| Crystal | Space group | Functional | Remark | Calculated bandgap energy [eV] | observed |
|---|---|---|---|---|---|
| Ca₃Mg₅F₁₆ | C2/c | HSE06 | - | 8.83 | - |
| CmIn₃₁As₃₂ | P4̄3m | HSE06 | - | 0.53 | - |
| ZnInGa2As3Te | Pc | r²SCAN+rVV10 | - | 0.77 | - |
| ZnAl₂O₄ spinel | - | DD-RSH-CAM with spin-orbit coupling | - | 7.99 | - |
| Ca₇MgZn₈O₁₆ | P1 | r²SCANh | - | 3.36 | - |
| LiTmZrSe₄ | P4₁22 | HSE06 | 4f levels left out | 1.78 | - |
| α'-Sr₂SiO₄ | - | HSE06 | - | 6.24 | - |
| BeAl₂O₄ | Fd3̄m | DD-RSH-CAM | - | 10.71 | BeAl2O4 (chrysoberyl, Pnma): band gap 9.0 eV (single crystal) |
| Nb7V8AsO32 | P1 | HSE06 | - | 2.01 | - |
| Ta₃Ru | Fm3̄m | r2SCAN | - | 0.00 | - |
| Ba₂₄Zr₃RuO₃₁S | P4mm | HSE06 | - | 2.30 | - |
| CdZn₃O₄ | P6₃mc | HSE06 | - | 1.98 | CdZn3O4 (alloy, P63mc): band gap 2.46 eV (film, near-band-edge luminescence) |
| NaMoAs | P2₁/m | r²SCAN+rVV10 | - | 0.00 | - |
| Ga₂SbP | I4̄2d | HSE06 | - | 1.62 | - |
| V₂W₄O₁₇ | C2/m | r2SCAN | - | 0.37 | - |
| Ba₂Os₂Cu₄As₃P₂ | I4/mmm | r2SCAN | - | 0.00 | - |